DFT results

Calculations on Pb substituting for Pt (next to 2 Cu and 10 Pt) in Pt7Cu (Fm-3m) (14.3% Pb) with PBEsol yield a density of states within about 0.4 eV of the Fermi energy of 0.708 states/eV per atom.

Calculations on P substituting for N (site 2 of 2) in Nb8CN3 (P-3m1) (1 in 12) with PBEsol yield a substitutional energy of 2.7 eV.

With PBEsol, we obtain for Pt8Sn (I4/mmm) a ΔEf of -0.2 eV/atom.

Calculations on Zn substituting for Mn in hexagonal MnCoGe (P63/mmc) (1 in 12) with PBEsol yield a substitutional energy of 0.5 eV.

Calculations on a 2D sheet of boron monoselenide (Fmm2) (3 layers) with v2-sregTM (remark: doubtful) yield an average electron effective mass of 0.32 m_0.

With HISS+SOC, we obtain for the (100) surface of Zn2NBr (Pna21) (15.5 Å film) a calculated direct band gap of 3.344 eV. When bulk Zn2NBr (Pna21) is measured, the band gap is 3.28 eV.

Calculations on the (010) facet of Zr3B4 (Immm) (8.8 Å film) with PBEsol yield an E_surf of 3.3 J/m2.

With HSE06, we obtain for the (11-20) facet of Mg2BiN (R-3m) (9.9 Å film) a density of states within about 0.2 eV of the Fermi energy of 0.236 states/eV per atom.

With PBEsol+D3(BJ), we obtain for a neutral Hg-on-Al antisite in KHg2AlS4 (I222) (32-atom cell) (remark: doubtful: the moment doesn't fit the electron count, so bands are partly filled on this k-mesh) a total spin magnetic moment of the cell of 0.818 μB and a largest single-site spin moment (m_max) of 0.134 μB.

With rMS-RPBEl, we obtain for Cs2GeF2Br2Cl2 (Fmmm) (remark: doubtful: it includes the strain energy of another functional's geometry) a ΔE_mix vs. I4/mmm Cs2GeF2Cl4 and I4/mmm Cs2GeF2Br4 of 2.256 meV per atom.

Calculations on Hf5Zr2N7 (I4/mmm) with v2-sregTM yield a density of states within about 0.4 eV of the Fermi energy of 0.308 states/eV per atom.

With rVV10, we obtain for a 2D sheet of InSb5Se4Te5 (Cm) (2 layers) (remark: doubtful) an EA of 4.7 eV.